[r²SCAN+rVV10] ZrSeS (#186): ∂Eg/∂p = -41.9 meV/GPa, theoretical volume deformation potential of the band gap aV = 1.18 eV, bulk modulus of elasticity = 28.1 GPa
[r²SCAN+rVV10] C₂₇H₂₀Br₂O₃ (#1): ∂Eg/∂p = -44.7 meV/GPa, theoretical volume deformation potential of the band gap aV = 0.54 eV, theoretical derivative of the smallest direct gap with respect to ln V = 0.54 eV, bulk modulus of elasticity = 12.0 GPa
[r²SCAN] AgCd2GaS4 (I-42m): ∂Eg/∂p = 39.1 meV/GPa, theoretical volume deformation potential of the band gap aV = -2.49 eV, theoretical derivative of the smallest direct gap with respect to ln V = -2.49 eV, bulk modulus of elasticity = 63.7 GPa
[r²SCAN] cubic perovskite CsSrF₃: ∂Eg/∂p = 90.2 meV/GPa, theoretical volume deformation potential of the band gap aV = -4.06 eV, theoretical derivative of the smallest direct gap with respect to ln V = -4.06 eV, bulk modulus of elasticity = 45.0 GPa
[r²SCAN] AgCr₂PaO₈ (#119): ∂Eg/∂p = -13.8 meV/GPa, theoretical volume deformation potential of the band gap aV = 1.97 eV, theoretical derivative of the smallest direct gap with respect to ln V = 1.17 eV, slope of ln(magnetic moment) vs. ln(volume) = 0.17, bulk modulus of elasticity = 143 GPa
[r²SCAN+rVV10] C₁₂H₁₀Cl₂HgN₂O₄ (#2): ∂Eg/∂p = -159 meV/GPa, theoretical volume deformation potential of the band gap aV = 2.34 eV, theoretical derivative of the smallest direct gap with respect to ln V = 2.59 eV, bulk modulus of elasticity = 14.7 GPa
[r²SCAN+rVV10] C₁₂H₁₀CoKN₁₀ (#15): ∂Eg/∂p = -85.7 meV/GPa, theoretical volume deformation potential of the band gap aV = 1.54 eV, theoretical derivative of the smallest direct gap with respect to ln V = 1.39 eV, bulk modulus of elasticity = 18.0 GPa
[r²SCAN] KEr₂Cu₃Se₅ (#63) (remark: 4f levels left out): ∂Eg/∂p = -50.7 meV/GPa, theoretical volume deformation potential of the band gap aV = 2.61 eV, theoretical derivative of the smallest direct gap with respect to ln V = 2.17 eV, bulk modulus of elasticity = 51.4 GPa
[r²SCAN] CaCrO4 (Cmcm): ∂Eg/∂p = -25.9 meV/GPa, theoretical volume deformation potential of the band gap aV = 1.61 eV, theoretical derivative of the smallest direct gap with respect to ln V = 1.61 eV, bulk modulus of elasticity = 62.3 GPa; vs measured: CaCrO4 (I41/amd): bulk modulus 103.7 GPa (powder, energy-dispersive X-ray diffraction in a diamond anvil cell)
[r²SCAN+rVV10] Ba₃GeI₂ (#70): ∂Eg/∂p = -84.3 meV/GPa, theoretical volume deformation potential of the band gap aV = 1.87 eV, theoretical derivative of the smallest direct gap with respect to ln V = 1.76 eV, bulk modulus of elasticity = 22.2 GPa
[r²SCAN+U] Mg14NiCrO16 (Pmmm): ∂Eg/∂p = -15.5 meV/GPa, theoretical volume deformation potential of the band gap aV = 2.60 eV, slope of ln(magnetic moment) vs. ln(volume) = 0.23, bulk modulus of elasticity = 168 GPa
[r²SCAN+rVV10] NaTbSe₂ (#166) (remark: 4f levels left out): ∂Eg/∂p = -53.6 meV/GPa, theoretical volume deformation potential of the band gap aV = 2.32 eV, theoretical derivative of the smallest direct gap with respect to ln V = 1.33 eV, bulk modulus of elasticity = 43.3 GPa